First-principles data

At the DFT-r2SCAN level, Zr6CoGa2 [P-62m, hexagonal] shows a G of 56 GPa and a Young modulus of 145 GPa.

At the r2SCAN+U+rVV10 level, ScMo2O6 [P-1] shows a G of 96 GPa and a Young modulus of 252 GPa.

At the r2SCAN+rVV10 level, SrLaGa3 [Cmcm, orthorhombic] shows a G of 38 GPa and a Young modulus of 90 GPa.

According to DFT-r2SCAN, Zr6ON5 [C2/m] has a G of 137 GPa and a Young modulus of 347 GPa.

At the DFT-r2SCAN level, CsGa7 [R-3m] shows a G of 25 GPa and a Young modulus of 64 GPa.

According to DFT-r2SCAN, Mg5Ag3 [I4/mcm, tetragonal] has a G of 33 GPa and a Young modulus of 84 GPa.

At the DFT-r2SCAN level, AlB2-type CrB2 [P6/mmm, hexagonal] shows a G of 198 GPa and a Young modulus of 461 GPa. In the lab, it shows a shear modulus of 175 GPa (single crystal, 300 K, rectangular parallelepiped resonance) and a Young's modulus of 540 GPa.

At the DFT-r2SCAN level, Sc2AsTe [R-3m] shows a G of 52 GPa and a Young modulus of 127 GPa.